Crystal & Space group & System & Method & Remark & Result & observed \\
\hline
InBAs2 & R3m & - & r2SCAN & - & volume 20.8 A^3/atom & - \\
MgAg2 intermetallic & C2/c & - & PBE & - & volume 18.2 A^3/atom & - \\
indium monosulfide & - & freestanding sheet, +1.5% in-plane uniaxial strain perpendicular to the shortest lattice vector & TPSS & - & electron affinity χ 4.35 eV & - \\
D022 niobium trialuminide & - & - & PBE & without LO-TO splitting & highest Γ-point phonon frequency 350 cm-1 & - \\
lead silicide Pb3Si5 & R3m & - & PET-OMAD-S (machine-learned potential) & - & lowest ω_opt(Γ) (< 0 if imaginary) 28.46 cm-1 & - \\
tin hafnium ruthenium oxide Sn2HfRuO6 & P4/mmm & - & PBEsol & - & calculated density 7.946 g/cm³; mean nearest-neighbor separation 2.142 Å; lattice parameter a 3.995 Å; unit-cell parameter c 8.026 Å; mean Ru-site bond distance (CN = 6) 1.983 Å & - \\
Ti2NbRu4Al & R-3m & +1.6% biaxial strain in the (11-20) plane & PET-OMat-S (machine-learned potential) & - & volume 15.0 A^3/atom & - \\
niobium vanadium sulfide Nb3VS8 & Pmm2 & - & PBEsol & - & total magnetic moment per atom 0.10 μB per atom & - \\
Ti4C3 & R-3m & -3% biaxial strain in the (10-10) plane & PBEsol & - & lattice parameter a 3.593 Å; unit-cell parameter c 23.49 Å; calculated density 4.472 g/cm³; mean nearest-neighbor separation 2.042 Å; d_min(C–first shell) 2.009 Å; longest C bond length in the first coordination shell 2.275 Å & - \\
ordered PbS0.25Se0.75 & Pmm2 & Pmm2 starting configuration & rev-vdW-DF2 & doubtful & effective mass of electrons 0.14 m_0 & - \\
tin zinc selenide SnZnSe2 & P3m1 & - & PET-OMat-S (machine-learned potential) & - & volume 30.6 A^3/atom & - \\
SnGe7 & Cm & - & PBE & - & volume 25.7 A^3/atom & - \\
tungsten phosphide & P63/mmc & - & WC & doubtful: it includes the strain energy of another functional's geometry & ΔE relative to the WC-type structure 67.77 meV per atom & - \\
Li4PCl & R-3m & -3% (0001) biaxial strain & PET-OMat-S (machine-learned potential) & - & total energy per atom referenced to zero strain 8.815 meV per atom; mean in-plane stress (negative in compression) -2.708 GPa & - \\
Be4TeO7 & F-43m & -1.5% (111) biaxial strain & PBE & - & computed energy gap 1.28 eV & - \\
Mn5FeSn2 intermetallic & Amm2 & - & r2SCAN & - & total magnetic moment per atom 2.66 μB per atom & - \\
ordered PtGe0.5Si0.5 & Pmc21 & -1% (001) biaxial strain & SevenNet-0 (machine-learned potential) & - & volume 16.3 A^3/atom & - \\
cubic zinc sulphide & - & - & HSE06@PBE & - & computed energy gap 3.31 eV & band gap = 3.68 eV (cubic, 298 K) \\
ScGaO3 & P63/mmc & +1% uniaxial strain along [0001] & MACE-MPA-0 (machine-learned potential) & - & total energy per atom referenced to zero strain 0.558 meV per atom; uniaxial normal stress (compression negative) 1.565 GPa & - \\
PbSnGe2Si16 & Pm & - & GFN1-xTB (tight binding) & - & volume 23.4 A^3/atom & - \\
titanium orthosilicate & P-3m1 & P = 2 GPa & r2SCAN & - & effective mass of electrons 1.28 m_0 & - \\
ZnCdGeSiO6 & R3 & +2% uniaxial strain along [0001] & r2SCAN & - & computed minimum direct band gap 3.224 eV & - \\
Ce2FeAlO6 & P4/mmm & - & PET-OMat-S (machine-learned potential) & without LO-TO splitting & highest Γ-point phonon frequency 691 cm-1 & - \\
lanthanum iron tin oxide La3FeSnO8 & Cmcm & - & r2SCAN & - & total magnetic moment per atom 0.39 μB per atom & - \\
Mg3Cd5S7Se & P3m1 & - & PBEsol & - & volume 24.2 A^3/atom & - \\
ordered Cs0.5Na0.5I & P-3m1 & - & MACE-MPA-0 (machine-learned potential) & - & C44 6.11 GPa; isotropic Poisson ratio (VRH) 0.296; vL (polycrystal) 2.202 km s⁻¹; shear sound speed (polycrystalline) 1.186 km s⁻¹; Debye temperature (elastic) 109.8 K & - \\
HfNCl & R-3m & - & PBE+D3(BJ) & - & lattice parameter a 3.574 Å; unit-cell parameter c 27.67 Å; calculated density 7.420 g/cm³; mean nearest-neighbor separation 2.321 Å; d_min(Hf–first shell) 2.111 Å; longest Hf bond length in the first coordination shell 2.165 Å & a = 3.577, c = 27.711 Å (single crystal, single-crystal X-ray diffraction) \\
ordered MoS0.75SeTe0.25 & Pm & - & GFN1-xTB (tight binding) & doubtful: it relaxed to a cell whose proportions differ from the given one's by over 8% & volume 19.1 A^3/atom & - \\
GaSbPAs & R3m & - & SCAN & doubtful: it includes the strain energy of another functional's geometry & formation energy per atom 0.01 eV atom⁻¹ & - \\
ScCu2InO4 & P2/m & -3% uniaxial strain along [100] & PBEsol & - & volume 13.0 A^3/atom & - \\
LiCuInS3 & Imm2 & - & revPBE+D3(BJ) & - & density of states within about 0.2 eV of the Fermi energy 0.364 states/eV per atom & - \\
iron sulfarsenide & P21/c & -3% (100) biaxial strain & LDA & doubtful & effective mass of electrons 2.33 m_0 & - \\